DFT results

PBEsol predicts that ZrTiO4 (space group Cmmm) (-1% biaxial strain in the (001) plane) has an average volume per atom of 11.3 Å3/atom.
PBEsol predicts that tetragonal Hf-Al compound HfAl (space group P4/mmm) has a C13 of 84.18 GPa, a C33 of 162.3 GPa, a C44 of 103.0 GPa, a Poisson's ratio (Voigt–Reuss–Hill average) of 0.262, a speed of sound (longitudinal, polycrystalline) of 4.679 km s⁻¹ and an isotropic aggregate VS of 2.658 km s⁻¹.
PBE gives cubic calcium fluoride (space group Fm-3m) (under biaxial strain of +1% in the (001) plane) an average volume per atom of 14.2 Å3/atom. When unstrained CaF2 (Fm-3m) is measured, the volume is 13.59 Å³/atom (diffraction).
PBE gives PbSiC2 (space group P3m1) (P3m1 order with 25% unlike pairs) a theoretical density of 7.471 g/cc, an average nearest-neighbor distance ⟨dNN⟩ of 2.017 Å, a lattice constant a of 3.415 Å and a unit cell dimension c of 22.83 Å.
GFN1-xTB (tight binding) predicts that orthorhombic AlGa2P2As (space group Imm2) (remark: without LO-TO splitting) has a highest Γ-point phonon frequency of 393 cm^-1.
PBEsol gives hexagonal Sc-Mn compound ScMn2 (space group P6_3/mmc) a theoretical band gap Eg of 0.00 eV.
PET-OMat-S (machine-learned potential) gives orthorhombic Ru-Rh-Co-Al compound RuRhCo2Al4 (space group Pmm2) a formation energy of -0.74 eV atom⁻¹.
r²SCAN gives orthorhombic zinc silicon nitride (space group Pna2_1) (P = 20 GPa) a theoretical Eg^dir of 4.762 eV.
optB88-vdW predicts that Bi2Pd (space group I4/mmm) (-1.2% uniaxial strain along [110]) has an average volume per atom of 25.3 Å3/atom. Measurements on unstrained Bi2Pd (I4/mmm) find a volume of 24.46 Å³/atom (diffraction).
r2SCAN+rVV10 gives cubic InAlO3 (indium aluminum oxide) (space group Pm-3m) a formation energy of -2.16 eV atom⁻¹.
LDA gives cubic MoMn2Si (molybdenum manganese silicide) (space group Fm-3m) (remark: doubtful: it includes the strain energy of another functional's geometry) a formation energy of -0.34 eV atom⁻¹.
r²SCAN predicts that monoclinic TiSn3S4Se4 (space group C2/m) (under biaxial strain of +2% in the (010) plane) has an average volume per atom of 25.3 Å3/atom.
PBEsol gives hexagonal Ag-Cu-Al compound AgCuAl2 (space group P-6m2) (under biaxial strain of -1.5% in the (0001) plane) a density of states within about 0.2 eV of the Fermi energy of 0.229 states/eV per atom and a half-trace of the in-plane stress tensor (compression negative) of -3.597 GPa.
HSE06@PBE gives rutile hafnium oxide (space group P4_2/mnm) (+1% strain applied along the [110] axis) a theoretical Eg^dir of 5.795 eV. Measurements on unstrained HfO2 (monoclinic, P21/c) find a smallest direct gap of 5.61 eV (powder, 300 K, diffuse reflectance).
EAM (force field) predicts that cubic Ti-Ta compound TiTa (space group Pm-3m) has an energy difference ΔE with respect to the P-6m2 phase of -9.84 meV per atom.
MS2 predicts that rock-salt zinc telluride has a theoretical band gap Eg of 0.00 eV. As measured, ZnTe (F-43m) has a band gap of 2.39 eV (2 K).
r²SCAN gives cubic Ba-Bi compound Ba4Bi3 (space group I-43d) (under biaxial strain of +1.5% in the (111) plane, other dimensions fixed) a ΔE vs. the undeformed cell of 2.953 meV per atom and a half-trace of the in-plane stress tensor (compression negative) of 0.825 GPa.
vdW-DF gives a freestanding sheet of GeBi2Te4 (fixed MnBi2Te4 cell) a CBM depth below vacuum of 3.96 eV.
PBE gives tetragonal KLuIrO4 (potassium lutetium iridium oxide) (space group I4mm) a density of states within about 0.2 eV of the Fermi energy of 0.624 states/eV per atom.
r²SCAN gives tetragonal BaTiO3 (space group P4mm) (+1% uniaxial strain along [100]) a theoretical Eg^dir of 2.599 eV. In experiments on unstrained BaTiO3 (tetragonal, P4mm), the smallest direct gap is 3.05 eV (single crystal, 298 K, from k^2 extrapolation, optical absorption edge).
revPBE gives hexagonal lithium indium oxide (space group P-6m2) (P = 4 GPa) a theoretical Eg^dir of 1.089 eV.
HSE06@PBE predicts that ZrSn3O8 (space group Fmm2) (at 3 GPa) has a theoretical Eg^dir of 4.689 eV.
HSE06@PBE predicts that orthorhombic PbCd4Se5 (lead cadmium selenide) (space group Imm2) (under biaxial strain of +1.5% in the (010) plane, other dimensions fixed) has a theoretical Eg^dir of 1.866 eV.
PBE+D3(BJ) gives TiPtSe4 (space group P2/m) a mean Ti-site bond distance (CN = 6) of 2.560 Å.
LDA predicts that stannite Ag2ZnSnTe4 (remark: doubtful: it includes the strain energy of another functional's geometry) has a formation energy of -0.13 eV atom⁻¹.
PBEsol gives tetragonal lead iron tantalate (space group P4/mmm) (under biaxial strain of +1.6% in the (001) plane) (remark: not the ground state) a magnetic moment of 0.35 Bohr magnetons per atom.
PBE predicts that orthorhombic Sr2PdO3 (strontium palladium oxide) (space group Immm) (remark: without LO-TO splitting) has a highest Γ-point phonon frequency of 595 cm^-1.
PBE predicts that orthorhombic Mn3Ti2Si3 (manganese titanium silicide) (space group Ima2) has a lattice constant a of 4.836 Å, a length of lattice vector b of 9.156 Å and a unit cell dimension c of 9.442 Å.
SevenNet-l3i5 (machine-learned potential) predicts that hexagonal Rh-Co compound RhCo (space group P-6m2) has an average volume per atom of 12.6 Å3/atom.
r²SCAN predicts that tetragonal Pd-Au-Pb compound PdAuPb4 (space group I422) (under biaxial strain of +2.4% in the (001) plane) has an ε⊥ (normal to the (001) plane) of -2.749 %.
revPBE+D3 gives MgSnO2 (space group P4mm) an average volume per atom of 16.9 Å3/atom.
HSE06@PBE predicts that Mg2GeSiO6 (space group R3) (-2.4% biaxial strain in the (0001) plane) has a theoretical band gap Eg of 7.02 eV.